r²SCANh run on PbF2 in P4/nmm finished: net magnetic moment = 0.00 μB per atom
HSE06 hybrid DFT run on Mg3NF3 in Pm-3m finished: net magnetic moment = 0.00 μB per atom
r²SCAN+rVV10 run on HgTlSi7As in P3m1 finished: net magnetic moment = 0.00 μB per atom
r2SCAN meta-GGA run on Fe2CuKS4 in P2 finished: net magnetic moment = 0.00 μB per atom
optB86b-vdW run on ZrBr2Cl in C2/m finished: net magnetic moment = 0.00 μB per atom
r2SCAN meta-GGA run on Mo6SnSe2S6 in R-3 finished: net magnetic moment = 0.00 μB per atom
r2SCAN meta-GGA run on CoLi2F4 in P1 (remark: the magnetic order is undecided) finished: net magnetic moment = 0.21 μB per atom
HSE06 hybrid DFT run on Bi2YO4Cl in P4/mmm finished: net magnetic moment = 0.00 μB per atom
HSEsol run on BiNaCs2 in P63/mmc finished: net magnetic moment = 0.00 μB per atom
r²SCAN+rVV10 run on ZnSrCl4 in I41/a finished: net magnetic moment = 0.00 μB per atom
r2SCAN meta-GGA run on NiCrAs in P-62m finished: net magnetic moment = 1.05 μB per atom [experiment: net moment = 0.37 μB/atom (at 4.2 K, from magnetisation, by an Arrott plot, on a polycrystal)]
r2SCAN meta-GGA run on Hf2PtO6 in Pnnm finished: net magnetic moment = 0.00 μB per atom
r²SCAN+rVV10 run on PdAg2Cl4 in Cmce finished: net magnetic moment = 0.00 μB per atom
r²SCAN+rVV10 run on LiBH4 in P42/nmc finished: net magnetic moment = 0.00 μB per atom
r²SCAN+rVV10 run on TcTl2I6 in Fm-3m finished: net magnetic moment = 0.00 μB per atom
DFT (PBE) run on CsZnSb2 in P4/nmm finished: net magnetic moment = 0.00 μB per atom
r2SCAN meta-GGA run on PbTl2TeBr2 in P3m1 finished: net magnetic moment = 0.00 μB per atom
r2SCAN meta-GGA run on Ba2FeOsO6 in R-3m finished: net magnetic moment = 0.00 μB per atom
r2SCAN meta-GGA run on Li5SrBeN3 in C2/m finished: net magnetic moment = 0.00 μB per atom
r²SCAN+rVV10 run on stibioclaudetite (SbAsO3) finished: net magnetic moment = 0.00 μB per atom
r2SCAN meta-GGA run on ThMnH8 in Amm2 finished: net magnetic moment = 0.09 μB per atom
r²SCAN+rVV10 run on Ir2Te3 in Pbcn finished: net magnetic moment = 0.00 μB per atom
r²SCAN+U run on V3Fe7O16 in Cm finished: net magnetic moment = 0.81 μB per atom
r²SCAN+D4 run on LuTeF7 in Cmme finished: net magnetic moment = 0.00 μB per atom